DFT results

When YNbO4 (Imm2) is calculated with SevenNet-l3i5 (machine-learned potential), the atomic volume is 23 A^3/atom. Experimentally, YNbO4 (C2/c) has a volume of 12.22 Å³/atom (diffraction).
When Cd6Se5Te (Cm, no. 8) is calculated with PET-MAD-S 1.6 (machine-learned potential), the atomic volume is 30 A^3/atom.
We ran DFT (r2SCAN) on IrPdGeSi (Pm, no. 6) and found that its density of states within about 0.2 eV of the Fermi energy is 0.181 states/eV per atom.
We ran r2SCAN+D3(BJ) on NaEuGa6 (P4/mmm, no. 123) and found that its magnetic moment per atom is 0.9 Bohr magnetons per atom.
We ran PET-OMat-S (machine-learned potential) on W3MoS8 (Pm) (remark: doubtful: it includes the strain energy of another functional's geometry) and found that its E_f is -0.6 eV per atom.
When HfZr3N4 (C2/m, no. 12) (+2.4% [100] uniaxial strain, lateral dimensions fixed) is calculated with DFT (PBEsol), the mean nearest-neighbour distance is 2.260 Å, the shortest Hf–X distance (X in the first shell) is 2.234 Å and the largest Hf–ligand distance in the first coordination shell is 2.298 Å.
We ran PBE+D3(BJ) on In3GaSe3S (P3m1, no. 156) (biaxially strained by -1.5% in the (0001) plane) and found that its theoretical direct band gap is 0.777 eV.
We ran PET-OMAD-S (machine-learned potential) on Pt2InBi (Pmn21) (remark: doubtful: it relaxed to a cell whose proportions differ from the given one's by over 8%) and found that its E_f is -0.3 eV per atom.
When fluorite-type PtAl2 (Fm-3m, no. 225) is calculated with MS2, the atomic volume is 17 A^3/atom. Measurements on PtAl2 (Fm-3m) find a volume of 17.20 Å³/atom (diffraction).
We ran DFT (PBE) on ZrNb (R-3m, no. 166) and found that its atomic volume is 21 A^3/atom.
We ran optB88-vdW on Cs4Ge3S3 (Fmm2) (on the lattice of Cs4Si3S3) (remark: doubtful) and found that its density of states within about 0.2 eV of the Fermi energy is 0.270 states/eV per atom.
We ran DFT (PBEsol) on YAu2Cd (Fm-3m, no. 225) and found that its atomic volume is 20 A^3/atom.